1. Li2CdSb, (110) thin film, roughly 7 Å in thickness, outermost Cd sites occupied by Mg: r²SCAN work function φ 3.75 eV
2. Ta4InSe4S4 (No. 216), (001) slab, film thickness 10.4 Å: GGA-PBEsol work function φ 4.57 eV
3. Y2SiS (I41/amd), (100) surface, 11.2 Å film: MS-PBEl work function φ 3.59 eV
4. Nb4Mn5Al (No. 123), (110) slab, film thickness 6.4 Å: GGA-PBEsol work function φ 4.59 eV
5. SrNiSi2, (11-20) thin film, film thickness ~10 Å, plane indexed on the ordered lattice, Pd replacing the outermost Ni atoms: GGA-PBEsol work function φ 3.49 eV
6. fcc Pd, (111) slab, film thickness 4.5 Å: r²SCAN work function φ 5.23 eV [observed: work function 5.55 eV ((111) face)]
7. Mg4AuZn3 (No. 166), (10-10) slab, film thickness 6.6 Å: r2SCAN+SOC work function φ 3.99 eV
8. Mg3Y3Ir2Au, (10-10) thin film, thickness: approx. 13 Å, indexing: ordered cell: BLYP work function φ 2.00 eV
9. HfPt8 (No. 139), (100) slab, film thickness 4.2 Å: GGA-PBEsol work function φ 5.40 eV
10. YRh2Sn (No. 194), (10-10) slab, film thickness 7.7 Å: AM05 work function φ 3.46 eV
11. Pd8CuIn2 (No. 12), (100) slab, film thickness 13.3 Å: r²SCAN work function φ 4.45 eV
12. Fe4PtNi, (110) thin film, film thickness ~8 Å, plane indexed on the ordered lattice, Co replacing the outermost Fe atoms: r²SCAN work function φ 4.86 eV
13. PtNi2CuAl4 (P4mm), (110) surface, 6.2 Å film: GGA-PBEsol work function φ 4.81 eV
14. Ta4NbMo5 (No. 123), (110) slab, film thickness 9.0 Å: HSEsol work function φ 4.77 eV
15. Sc2Zr2N3 (No. 12), (001) slab, film thickness 10.9 Å: GGA-PBEsol work function φ 3.46 eV
16. La2Au4Ag3, (001) thin film, film thickness ~7 Å, plane indexed on the ordered lattice, Zn replacing the outermost Au atoms: r²SCAN work function φ 3.65 eV
17. TiAl2 (No. 194), (10-10) slab, film thickness 4.4 Å: BEEF-vdW work function φ 4.27 eV
18. YFeGe (No. 139), (100) slab, film thickness 8.0 Å: r²SCAN (remark: doubtful) work function φ 3.69 eV
19. SnGe3C2 (No. 156), (11-20) slab, film thickness 7.2 Å: HSE06 work function φ 4.75 eV
20. YNbN2 (No. 62), (100) slab, film thickness 14.0 Å: r²SCAN work function φ 3.82 eV
21. Ca3Mg2Al7 (No. 12), (100) slab, film thickness 4.6 Å: LDA work function φ 3.52 eV
22. Ni3Sn2Sb (No. 63), (100) slab, film thickness 11.8 Å: r²SCAN work function φ 4.60 eV
23. UWC2 (Pnma), (001) surface, 16.5 Å film: r2SCAN+SOC work function φ 4.86 eV
24. Fr2Ni3Te4 (No. 69), (110) slab, film thickness 8.6 Å: r2SCAN+rVV10 work function φ 3.32 eV
25. Ti2Pt3 (No. 63), (010) slab, film thickness 9.5 Å: HSE06 work function φ 4.60 eV
26. LaNbSi3 (No. 194), (11-20) slab, film thickness 6.2 Å: HSE06 work function φ 4.54 eV
27. CaScSe2 (No. 166), (10-10) slab, film thickness 4.5 Å: SOGGA work function φ 3.02 eV
28. CdI2, Ag substitutional on Cd in a sheet, substitution level 1/12: r²SCAN work function φ 6.28 eV
29. Pt4Cu5 (No. 139), (001) slab, film thickness 3.8 Å: WC work function φ 5.13 eV
30. Hf3Pd2NiGaAl2 (No. 38), (010) slab, film thickness 18.2 Å: mBEEF work function φ 4.12 eV
31. CaAuIn (Pnma), (100) surface, 10.9 Å film: v2-sregTM work function φ 2.84 eV
32. CoCuSn4 (No. 166), (11-20) slab, film thickness 8.8 Å: SOGGA work function φ 4.26 eV